Calculations on zinc-blende BN ((001) in-plane biaxial strain of -4.5%) with PBE+D3(BJ) yield a lowest ω_opt(Γ) (< 0 if imaginary) of 1115 cm^-1.

With r2SCAN meta-GGA, we obtain for ordered Sc0.5Ga0.5N in P3m1 ((0001) in-plane biaxial strain of +1%) (remark: doubtful) a reciprocal of the direction-averaged inverse hole effective mass of 1.487 mₑ.

In the lab, V (Im-3m) shows an electron–phonon coupling constant of 0.82 (inversion of superconducting tunnelling spectra). Calculations on body-centered cubic V with DFT (PBEsol) (remark: doubtful) yield a dimensionless electron–phonon coupling λel-ph of 1.679.

With PET-OMat-S (machine-learned potential), we obtain for ZrTaCN in P3m1 a lowest ω_opt(Γ) (< 0 if imaginary) of 144.4 cm^-1.

Calculations on omeiite (OsAs2) in Pnnm with GLLB-SC (remark: doubtful) yield an electron effective mass m* of 0.67 mₑ.

Calculations on LaPb3 in Pm-3m with r2SCAN meta-GGA (remark: doubtful) yield an average Fermi velocity of 5.407 10⁵ m/s.

With PET-OMAD-S (machine-learned potential), we obtain for AuSb2 in Pa-3 (P = 4 GPa) (remark: without LO-TO splitting) a highest-frequency Γ mode without LO–TO splitting of 175 cm^-1.

Calculations on In2ScN3 in P-3m1 with DFT-LDA yield a calculated Eg of 1.24 eV.

With EAM (force field), we obtain for AgMo in Cmme a lowest ω_opt(Γ) (< 0 if imaginary) of 29.55 cm^-1.

Experimentally, unstrained Pd (cubic, Fm-3m) has a density of 12 g/cm³ (293 K). Calculations on Pd in Fm-3m (+1.2% uniaxial strain along [001]) with DFT (PBEsol) yield a ρ_calc of 12.13 g/cm^3, a mean nearest-neighbor separation of 2.726 Å, a smallest first-neighbour distance of palladium of 2.726 Å, a maximum distance from Pd to its first-shell neighbors of 2.749 Å and a ⟨ε⊥⟩ of -0.490 %.

Calculations on TiNbSi in P3m1 with r2SCAN meta-GGA yield a lowest ω_opt(Γ) (< 0 if imaginary) of 195.8 cm^-1.

Calculations on RuCoSi2 in P4/mmm with DFT (PBEsol) (remark: without LO-TO splitting) yield a highest-frequency Γ mode without LO–TO splitting of 468 cm^-1.

In the lab, CdS (P63mc) at ambient pressure shows a band gap of 2.42 eV. With TASK, we obtain for wurtzite CdS (P = 6 GPa) a calculated direct band gap of 2.887 eV.

Calculations on antifluorite Li2O with mBJ yield a reciprocal of the direction-averaged inverse hole effective mass of 1.732 mₑ.

Calculations on NbW2 in P-3m1 with DFT-LDA yield a near-Fermi-level density of states (DOS, window half-width ≈ 0.2 eV) of 0.450 states/eV per atom and an average Fermi velocity of 8.063 10⁵ m/s.

As measured, LiGaO2 (orthorhombic, Pna21) has a band gap of 5.6 eV. Calculations on LiGaO2 in I41/amd with WC yield a calculated Eg of 3.34 eV.

Calculations on CaPbS2 in P4/mmm with DFT (PBE) (remark: doubtful) yield a ΔH_mix relative to CaS (Fm-3m) and PbS (Fm-3m) of 17.17 meV atom⁻¹.

With PET-OMAD-S (machine-learned potential), we obtain for TaNbB2 in P4/mmm a volume of 12.0 A^3/atom.

Calculations on AuBiIn in F-43m with PET-OMat-S (machine-learned potential) yield a volume of 27.4 A^3/atom.

Calculations on TaMoC2 in P-3m1 with SevenNet-0 (machine-learned potential) yield a bulk modulus of 303 GPa.

Calculations on RuP2 in Pnnm (in the RuAs2 lattice) with HSE06 hybrid DFT yield a calculated direct band gap of 1.570 eV.

With r²SCAN+D3(BJ)-ATM, we obtain for W2N in I41/amd a ρ0λ along c of 9.671 10⁻¹⁶ Ω m².

As measured, SiO2 (P42/mnm) has a shear modulus of 220 GPa (stishovite), a Young's modulus of 536.2 GPa (stishovite), a C11 of 453 GPa (stishovite (rutile structure), 298 K), a C12 of 211 GPa (stishovite (rutile structure), 298 K), a C13 of 203 GPa (stishovite (rutile structure), 298 K) and a C33 of 775 GPa (stishovite, Brillouin scattering). Calculations on stishovite (SiO2) in P42/mnm with PET-OMAD-S (machine-learned potential) yield a VRH shear modulus G of 203.4 GPa, an aggregate Young's modulus Y (VRH) of 491.7 GPa, a c11 of 401.4 GPa, a c12 of 190.8 GPa, a c13 of 179.9 GPa and a c33 of 687.0 GPa.

With DFT (PBEsol), we obtain for fluorite-type LaH2 a dimensionless electron–phonon coupling λel-ph of 0.197 and an electronic MFP λe (T = 300 K) of 10.53 nm.

With DFT (PBEsol), we obtain for NaNbO2 in P63/mmc a c33 of 259.5 GPa, a c44 of 79.33 GPa, a νH of 0.223, a vL (polycrystal) of 7.317 km/s, a vt (polycrystal) of 4.371 km/s and a Debye temperature from elastic constants of 651.1 K.

With PBE+D4, we obtain for defect chalcopyrite ZnGa2S4 a calculated Eg of 2.41 eV.

Calculations on WMoN in I-4m2 with DFT (PBEsol) yield a near-Fermi-level density of states (DOS, window half-width ≈ 0.2 eV) of 0.642 states/eV per atom, an intraband plasma frequency ωp (isotropic average) of 5.287 eV, an ab-plane unscreened plasma frequency of 5.606 eV, a bare c-axis plasma frequency ωp,c of 4.584 eV, a directionally averaged resistivity–mean free path product of 8.085 10⁻¹⁶ Ω m² and a basal-plane ρλ of 7.268 10⁻¹⁶ Ω m².

Calculations on half-Heusler LiCdAs with DFT-LDA yield a volume of 19.4 A^3/atom.

Calculations on O3-NaScO2 in R-3m ((0001) in-plane biaxial strain of +2%) with r2SCAN meta-GGA (remark: doubtful) yield a reciprocal of the direction-averaged inverse hole effective mass of 2.289 mₑ.

With optB88-vdW, we obtain for RuIrAgCu in P3m1 a volume of 14.6 A^3/atom.

With GW (G₀W₀@PBEsol), we obtain for In2AlN3 in P-3m1 (+4.5% [0001]/[11-20] shear strain) a calculated direct band gap of 1.954 eV.

With DFT (PBEsol), we obtain for AlCu in P-6m2 a basal-plane ρλ of 12.99 10⁻¹⁶ Ω m² and a ρ0λ along c of 12.25 10⁻¹⁶ Ω m².